orthorhombic GeSi3O8 [No. 71] ((010) plane strained biaxially by +3%, remaining dimensions unchanged) was studied in HSE06@PBE, where its theoretical energy band gap equals 4.85 eV.
Within GGA-PBEsol, tetragonal Ca2PdO2Cl2 [No. 139] (remark: doubtful) is found to have a N(E) within ~0.2 eV of E_F of 0.280 states/eV per atom.
Within r²SCAN, monoclinic CdFeF5 [No. 14] is found to have a maximum local spin moment of 4.270 Bohr magnetons.
Ga2AlBAs4 [R3m] was studied in GGA-PBEsol, where its mass density equals 4.838 g/cc, its average nearest-neighbor distance equals 2.307 Å, its lattice constant a equals 3.856 Å, its lattice parameter c equals 38.13 Å and its mean distance between the As site and its first-shell neighbors equals 2.365 Å.
Within PBE+U, orthorhombic CsRbVF7 [No. 59] is found to have an E_form of -2.98 eV/atom.
orthorhombic Mg2CdZnO4 [No. 25] was studied in r²SCAN, where its m_h* (harmonic average over directions) equals 1.285 m_0.
ZnTlGaO4 [R3m] (+0.75% biaxial strain in the (10-10) plane) was studied in PBE+D4, where its theoretical minimum direct band gap equals 0.406 eV.
Experiment gives FeCo (Pm-3m) a saturation moment per atom of 2.42 μB (magnetization). B2 FeCo [Pm-3m] was studied in WC, where its net magnetization equals 2.22 μ_B/atom.
Within GGA-PBEsol, HfTi3N4 [C2/m] (+2.4% biaxial strain in the (100) plane) is found to have a volume of 10.2 Å^3/atom.
trigonal Ge3Si5 [No. 156] was studied in GGA-PBE, where its volume equals 21.7 Å^3/atom.
Ga3V3N8 [Pm] was studied in PET-OMat-S (machine-learned potential), where its E_form equals -0.47 eV/atom.
Sr2TiZrO6 [I4/m] was studied in vdW-DF2 (remark: doubtful), where its m_h* (harmonic average over directions) equals 1.954 m_0.
orthorhombic SbGa2PAs2 [No. 44] was studied in GGA-PBE, where its E_form equals -0.03 eV/atom.
Within SevenNet-l3i5+D3(BJ) (machine-learned potential), Al2PSb [R3m] (at 8 GPa) (remark: without LO-TO splitting) is found to have a highest-frequency Γ mode without LO–TO splitting of 467 cm^-1.
orthorhombic Re3B [No. 63] ((001) biaxial strain, ε = -1%) was studied in r²SCAN, where its longest B bond length in the first coordination shell equals 2.228 Å and its relative change in the (001) interplanar spacing equals 1.099 %.
As measured, ZnO (P63mc) has a band gap of 3.2 eV (300 K). Within revPBE, wurtzite ZnO [No. 186] is found to have a theoretical energy band gap of 0.86 eV.
Measurements on PbSe (Fm-3m) find a volume of 28.45 Å³/atom (120 K, diffraction). Within DFT-LDA, rock-salt PbSe [Fm-3m] is found to have a volume of 27.0 Å^3/atom.
Within GGA-PBEsol, trigonal Hf2N2Te [No. 164] is found to have a stiffness matrix element C33 of 243.4 GPa, a stiffness matrix element C44 of 86.13 GPa, a ν_H of 0.285, a polycrystalline longitudinal sound velocity of 4.897 km/s, a transverse elastic wave velocity in the polycrystal of 2.687 km/s and a Θ_D (elastic) of 354.5 K.
Within r2SCAN+D3(BJ), monoclinic VMo3Te2S6 [No. 6] is found to have a N(E) within ~0.4 eV of E_F of 0.345 states/eV per atom.
monoclinic TaNbO5 [No. 10] ((100) biaxial strain, ε = -1%) was studied in GGA-PBEsol, where its volume equals 17.0 Å^3/atom.
Within GGA-PBE, LiCr2InF8 [I422] (+2.4% biaxial strain in the (001) plane, other dimensions held) is found to have an average nearest-neighbor distance of 2.048 Å, a shortest In–neighbor distance in the first coordination shell of 2.258 Å and a longest In bond length in the first coordination shell of 2.258 Å.
cubic Mo4GaSe8 was studied in PBE+rVV10L, where its maximum local spin moment equals 0.247 Bohr magnetons.
Experimentally, Mn2SeTe (alloy, P63mc) has a band gap of 2.7 eV (film, UV-visible optical transmission). Mn2SeTe [P-6m2] was studied in revPBE, where its theoretical energy band gap equals 0.00 eV.
In the lab, unstrained K2O (Fm-3m) shows a volume of 22.22 Å³/atom (diffraction). antifluorite K2O [Fm-3m] (+0.8% uniaxial strain along [111]) was studied in PET-OMAD-S (machine-learned potential), where its volume equals 21.2 Å^3/atom.
Mn2ZrTiO6 [R3] was studied in optB86b-vdW+U (remark: not the ground state), where its net magnetization equals 1.00 μ_B/atom.
Within GGA-PBEsol, tetragonal NbMnN [No. 109] ((001) plane strained biaxially by +2%, remaining dimensions unchanged) is found to have a net magnetization of 0.00 μ_B/atom.
Cu4In3GaO8 [P2/m] was studied in MACE-MPA-0 (machine-learned potential), where its volume equals 13.6 Å^3/atom.
Within PET-OMAD-S (machine-learned potential), Pb4SnSe5 [I4/mmm] is found to have a frequency of the lowest Γ-point optical mode (negative values denote imaginary frequencies) of -34.21 cm^-1.
trigonal ReMoSSe3 [No. 156] was studied in LDA (VWN) (remark: doubtful), where its maximum local spin moment equals 0.000 Bohr magnetons.
As measured, unstrained BaO2 (I4/mmm) has a volume of 16.33 Å³/atom (diffraction). Within vdW-DF-cx, CaC2-type BaO2 ((110) biaxial strain, ε = -2%) is found to have a volume of 16.0 Å^3/atom.
rhombohedral InGaNAs [No. 160] was studied in MACE-MPA-0 (machine-learned potential), where its frequency of the lowest Γ-point optical mode (negative values denote imaginary frequencies) equals 66.17 cm^-1.
Nb2S5 [Pmm2] was studied in GGA-PBE, where its N(E) within ~0.4 eV of E_F equals 0.376 states/eV per atom.